{"compound": "TlLiTi4O8", "space_group": "F-43m", "method": "MACE-MPA-0 (machine-learned potential)", "lowest optical phonon at the zone centre (negative if imaginary) [cm⁻¹]": 99.23}
{"compound": "yttrium dialuminide", "space_group": "Fd-3m", "method": "PBE", "volume [Å³/atom]": 20}
{"compound": "SnSi4Ge5", "space_group": "Cm", "method": "PBE0@PBE", "calculated band gap [eV]": 1.4}
{"compound": "RuAl2", "space_group": "I4/mmm", "system": "+1% uniaxial strain along [100]", "method": "SCAN", "remark": "without LO-TO splitting", "top optical phonon [cm-1]": 463}
{"compound": "Sr2Bi2Se5", "space_group": "P-3m1", "method": "rev-vdW-DF2", "density [g/cm³]": 6.136, "mean distance to the nearest neighbour [Å]": 2.998, "lattice constant a [Å]": 4.286, "lattice constant c [Å]": 16.81, "mean distance from the Sr site to its 6 nearest neighbours [Å]": 3.082}
{"compound": "Hf3Nb2Mo3N8", "space_group": "Pm", "method": "PET-OMat-S (machine-learned potential)", "remark": "without LO-TO splitting", "top optical phonon [cm-1]": 573}
{"compound": "Hf6CN3", "space_group": "Pm", "system": "-0.75% biaxial strain in the (100) plane", "method": "PET-OMAD-S (machine-learned potential)", "volume [Å³/atom]": 14}
{"compound": "eta2-AlCu", "space_group": "C2/m", "system": "+1.2% biaxial strain in the (100) plane", "method": "EAM (force field)", "energy relative to the unstrained cell [meV/atom]": 2.699, "mean in-plane stress, positive in tension [GPa]": 2.636}
{"compound": "ordered Mg0.6Cd0.2Hg0.2S0.2Se0.8", "space_group": "Pm", "system": "+2.4% biaxial strain in the (001) plane, other dimensions held", "method": "PBEsol", "mean electron mass [m_e]": 0.09}
{"compound": "Hf2TiVSe8", "space_group": "Pm", "method": "PBE", "mean distance from the Se site to its first shell of neighbours [Å]": 2.568}
{"compound": "SmNi4C4", "space_group": "P42/n", "method": "PBE", "energy of formation [eV/atom]": 0.1}
{"compound": "TaSi", "space_group": "P63/mmc", "system": "at 3 GPa", "method": "optB88-vdW", "remark": "without LO-TO splitting", "top optical phonon [cm-1]": 458}
{"compound": "NiRu2", "space_group": "P-3m1", "method": "SevenNet-0 (machine-learned potential)", "lowest optical phonon at the zone centre (negative if imaginary) [cm⁻¹]": 52.89}
{"compound": "InGaAlAs3", "space_group": "P3m1", "system": "-1.5% biaxial strain in the (0001) plane", "method": "B3LYP", "calculated band gap [eV]": 1.0}
{"compound": "Zr2AuCuSi4", "space_group": "P-4m2", "method": "PBEsol", "lattice constant a [Å]": 3.726, "lattice constant c [Å]": 9.140, "density [g/cm³]": 7.268, "mean distance to the nearest neighbour [Å]": 2.612}
{"compound": "GePb3", "space_group": "P-4m2", "method": "AM05", "density of states within about 0.2 eV of the Fermi level [states/eV per atom]": 0.277, "mean Fermi velocity [10⁵ m/s]": 6.548}
{"compound": "Al2NP", "space_group": "P3m1", "method": "LDA", "lowest optical phonon at the zone centre (negative if imaginary) [cm⁻¹]": 149.7}
{"compound": "NbSnS2Se2", "space_group": "Cm", "method": "rev-vdW-DF2", "energy of formation [eV/atom]": -0.5}
{"compound": "Cu2Cd2N", "space_group": "P4/mmm", "method": "PET-OMat-S (machine-learned potential)", "elastic constant C44 [GPa]": 3.39, "highest zone-centre vibration of the computed cell [cm⁻¹]": 553.6, "Poisson's ratio (Hill average)": 0.388}
{"compound": "TlI", "system": "sheet, +0.5% biaxial strain in its plane", "method": "PBEsol", "mean electron mass [m_e]": 0.23}
{"compound": "Ta2Si3C5", "space_group": "I-4m2", "system": "+1.6% biaxial strain in the (001) plane", "method": "r2SCAN", "density of states within about 0.2 eV of the Fermi level [states/eV per atom]": 0.401}
{"compound": "LiCuH2", "space_group": "I-42d", "method": "MACE-MPA-0 (machine-learned potential)", "elastic Debye temperature [K]": 446.9}
{"compound": "titanium dioxide", "space_group": "P42/nmc", "system": "on the lattice of HfO2", "method": "MS2", "calculated smallest direct gap [eV]": 2.446, "measured": "unstrained TiO2 (anatase, I41/amd): smallest direct gap 3.5 eV"}
{"compound": "selenium", "space_group": "P3121", "system": "+1.5% uniaxial strain along [0001]", "method": "HSE06@PBE", "remark": "doubtful: the k-points may have missed a band edge, or a crossing of bands", "calculated smallest direct gap [eV]": 0.905, "measured": "unstrained Se (P3221): smallest direct gap 1.95 eV (at an unstated temperature)"}
{"compound": "WMo2VS8", "space_group": "Imm2", "system": "-3.6% biaxial strain in the (010) plane, other dimensions held", "method": "rev-vdW-DF2", "calculated band gap [eV]": 0.0}
{"compound": "RbLiCrO3", "space_group": "Cmcm", "method": "PBE+U", "energy of formation [eV/atom]": -2.0}
{"compound": "Ga7N4P3", "space_group": "R3m", "system": "+3% uniaxial strain along [0001]", "method": "PBEsol", "mean transverse strain [%]": -0.692}
{"compound": "TaNiAl", "space_group": "Amm2", "method": "PBE", "energy of formation [eV/atom]": -0.4}
{"compound": "β-zirconium nitride chloride", "method": "PBE+D3(BJ)", "remark": "without LO-TO splitting", "top optical phonon [cm-1]": 608, "measured": "highest zone-centre phonon 601 cm⁻¹ (Raman scattering)"}
{"compound": "ScAg2", "space_group": "I4/mmm", "system": "+1.5% uniaxial strain along [110]", "method": "PBE", "lattice constant a [Å]": 3.594, "lattice constant c [Å]": 8.925, "density [g/cm³]": 7.513, "mean distance to the nearest neighbour [Å]": 2.926, "shortest distance from Ag to its first shell of neighbours [Å]": 2.926, "longest distance from Ag to its first shell of neighbours [Å]": 2.980, "measured": "unstrained ScAg2 (MoSi2 type, I4/mmm): a = 3.519, c = 8.992 Å"}
{"compound": "TiW3", "space_group": "P2/m", "system": "-0.75% uniaxial strain along [001]", "method": "LDA", "lattice constant a [Å]": 2.735, "lattice constant b [Å]": 4.407, "lattice constant c [Å]": 5.114, "density [g/cm³]": 16.41, "mean distance to the nearest neighbour [Å]": 2.662, "shortest distance from Ti to its first shell of neighbours [Å]": 2.675}
{"compound": "ZrTiS4", "space_group": "P-3m1", "system": "+2.4% biaxial strain in the (0001) plane", "method": "MACE-MPA-0+D3(BJ) (machine-learned potential)", "energy relative to the unstrained cell [meV/atom]": 11.85, "mean in-plane stress, positive in tension [GPa]": 3.676}